Computed values

r2SCAN meta-GGA gives K3ScSi2O7 (P63/mmc) a total (electronic + ionic) dielectric constant of 8.5. r2SCAN+rVV10 predicts that LiPbLaCl₆ (P3) has a total (electronic + ionic) dielectric constant of 21.0. r2SCAN+rVV10 gives NaNbO3 (R3c) a total (electronic + ionic) dielectric constant of 42.0. As measured, NaNbO3 (Pbcm) has a static permittivity of 600 (single crystal). r2SCAN meta-GGA gives K₂Zr(BO₃)₂ (R-3m) a total (electronic + ionic) dielectric constant of 9.0. r2SCAN+rVV10 gives Th₃N₄ (R-3m) a total (electronic + ionic) dielectric constant of 47.9. r2SCAN meta-GGA predicts that KZnScTe₃ (Cmcm) has a total (electronic + ionic) dielectric constant of 15.8. r2SCAN+rVV10 gives Bi₂S₃ (Pnma) a total (electronic + ionic) dielectric constant of 55.6. Experiment gives Bi2S3 (Sb2S3 type, Pnma) a static permittivity of 38 (single crystal, in the basal plane, 300 K, sum of infrared mode contributions, infrared reflectivity). r2SCAN meta-GGA predicts that LiLa₂SbO₆ (R-3) has a total (electronic + ionic) dielectric constant of 31.0. r2SCAN meta-GGA gives Cu2AuNbSe4 (P-42m) a total (electronic + ionic) dielectric constant of 7.7. r2SCAN+rVV10 predicts that K2Mg2Si2O7 (P-31m) has a total (electronic + ionic) dielectric constant of 7.5. r2SCAN meta-GGA gives Rb₂Ca₂Si₃O₉ (Pc) a total (electronic + ionic) dielectric constant of 6.7. HSE06 hybrid DFT predicts that ThHgSbP (P3m1) has a total (electronic + ionic) dielectric constant of 29.7. r2SCAN+rVV10 predicts that Cs₂KSc₃Hf₂S₁₀ (Cm) has a total (electronic + ionic) dielectric constant of 14.4. r2SCAN+D4 gives Zn2(SeO3)Cl2 (P21/c) a total (electronic + ionic) dielectric constant of 7.3. r2SCAN meta-GGA gives LiSrBr₃ (R3c) a total (electronic + ionic) dielectric constant of 9.0. r2SCAN+rVV10 predicts that RbB₂F₇ (P2₁) has a total (electronic + ionic) dielectric constant of 4.1. r2SCAN+rVV10 gives K3NaAu2As2 (P21/m) a total (electronic + ionic) dielectric constant of 13.2. r2SCAN meta-GGA gives KNaAl2Si2O8 (P1) a total (electronic + ionic) dielectric constant of 6.9. r2SCAN+rVV10 predicts that MoO3 (Pm) has a total (electronic + ionic) dielectric constant of 21.0. In the lab, MoO3 (Pnma) shows a static permittivity of 20 (300 K, average over directions). r2SCAN meta-GGA gives K₂MoO₄ (C2/m) a total (electronic + ionic) dielectric constant of 7.2. When it is measured, the static permittivity is 6.37 (at room temperature, by microwave dielectric resonance, on a polycrystal). r2SCAN meta-GGA gives CsZnI₃ (P-1) a total (electronic + ionic) dielectric constant of 6.3. r2SCAN meta-GGA predicts that Ca₄Ti₃GeO₁₂ (P2₁/c) has a total (electronic + ionic) dielectric constant of 75.7. r2SCAN meta-GGA gives MgSnP₂ (I-42d) a total (electronic + ionic) dielectric constant of 10.7. r2SCAN meta-GGA gives Zn₂SiO₄ (I-42m) a total (electronic + ionic) dielectric constant of 6.5. Experiment gives Zn2SiO4 (willemite) a static permittivity of 6.6 (ceramic, millimeter-wave frequency). r2SCAN meta-GGA gives ZnZrO3 (R3c) a total (electronic + ionic) dielectric constant of 31.2. r2SCAN+rVV10 predicts that MgIn2Se4 (P-1) has a total (electronic + ionic) dielectric constant of 9.8. r2SCAN meta-GGA predicts that Cs4Mo3Re2O18 (C2/c) has a total (electronic + ionic) dielectric constant of 6.3. r2SCAN meta-GGA predicts that Pb3O4 (Pbam) has a total (electronic + ionic) dielectric constant of 22.9. Measurements on Pb3O4 (P42/mbc) find a static permittivity of 20 (powder, 300 K, dielectric measurement). r2SCAN meta-GGA gives In2AlF9 (P321) a total (electronic + ionic) dielectric constant of 5.5. r2SCAN+rVV10 predicts that CsBaSb (Pnma) has a total (electronic + ionic) dielectric constant of 11.5. r2SCAN meta-GGA gives CsLaW₂O₈ (R-3) a total (electronic + ionic) dielectric constant of 7.9. r2SCAN+rVV10 predicts that LuAgSe₂ (P-3m1) has a total (electronic + ionic) dielectric constant of 19.9.